First-principles data

Formula & Symmetry & Case & Theory & Remark & Volume [Å³/atom] & lab value \\
\hline
Al1 As3 In3 P1 & R3m & - & HSE06 & - & 26.3 & - \\
La2 O4 Se1 Te1 Y2 & Amm2 & - & r2SCAN & - & 20.0 & - \\
In3GaAs4 & P-4m2 & -0.75% biaxial strain in the (110) plane & BEEF-vdW & - & 28.5 & - \\
KN$_3$ (potassium nitride) & R$\bar{3}$m & - & SG4 & - & 20.9 & KN3 (I4/mcm): volume = 16.62 Å³/atom (diffraction) \\
H1 S1 Y1 & P$\bar{6}$m2 & (11$\bar{2}$0) biaxial strain, ε = +0.8% & PBEsol & - & 14.7 & - \\
RbZnP (rubidium zinc phosphide) & P6$_3$/mmc & - & PET-OMat-S+D3(BJ) (machine-learned potential) & - & 25.8 & - \\
FeInAl$_2$ intermetallic & I4/mmm & - & HSE06 & doubtful & 16.8 & - \\
Li$_3$Tl$_2$Br$_5$ (lithium thallium bromide) & C2/m & - & PBEsol & - & 26.6 & - \\
Al2 As3 Ga2 Sb1 & Fmm2 & - & WC & - & 24.6 & - \\
CuInSn & F-43m & - & PET-OMat-S (machine-learned potential) & - & 22.0 & - \\
Al2 As4 Ga3 Sb1 & Imm2 & - & WC & - & 24.4 & - \\
Ag2CuAsS4 & I-4 & - & optB88-vdW & - & 21.5 & - \\
PdSnF$_6$ (palladium tin fluoride) & R$\bar{3}$ & (0001) biaxial strain, ε = +1.5% & PET-MAD-S 1.6 (machine-learned potential) & - & 14.4 & - \\
Cd1 Hg2 Mg1 Se1 Te3 & Cm & - & PBEsol & - & 32.6 & - \\
Br2 Cl1 Si1 & C2/m & external pressure of 1 GPa & HSE06+D3 & - & 30.9 & - \\
Mg$_5$ZnO$_6$ (magnesium zinc oxide) & P$\bar{6}$m2 & (11$\bar{2}$0) biaxial strain, ε = +1% & rigid-ion Morse (force field) & - & 11.3 & - \\
Sr$_2$CdBi$_2$ intermetallic & Cmc2$_1$ & - & PET-OMat-S (machine-learned potential) & - & 36.4 & - \\
In3Ga2Tl2P7 & R3m & - & r2SCAN & - & 24.6 & - \\
inverse Heusler Fe$_2$CoSi & - & (001) biaxial strain, ε = -0.75% & HISS & doubtful: the cells may be in different spin or electronic states, so their differences needn't come from the stated change & 11.7 & - \\
Ge1 S2 & Ibam & - & r2SCAN & doubtful: it relaxed to a cell whose proportions differ from the given one's by over 8% & 28.3 & Ge1 S2 (I-42d): volume = 22.88 Å³/atom (diffraction) \\
AsSe2S3F & P1 & - & HSE06+D3(BJ) & doubtful: it relaxed to a cell whose proportions differ from the given one's by over 8% & 23.6 & - \\
HgTe & F-43m & +2.4% biaxial strain in the (001) plane & WC & - & 35.3 & unstrained HgTe (F-43m): volume = 33.50 Å³/atom (diffraction) \\
rhombohedral MoS$_2$ & - & +2% axial strain in the [0001] direction & PET-OMat-S+D3(BJ) (machine-learned potential) & - & 17.8 & unstrained MoS2 (R3m): volume = 17.68 Å³/atom (diffraction) \\
NaAcPb2S4 & I4/mmm, No. 139 & - & optB88-vdW & - & 26.8 & - \\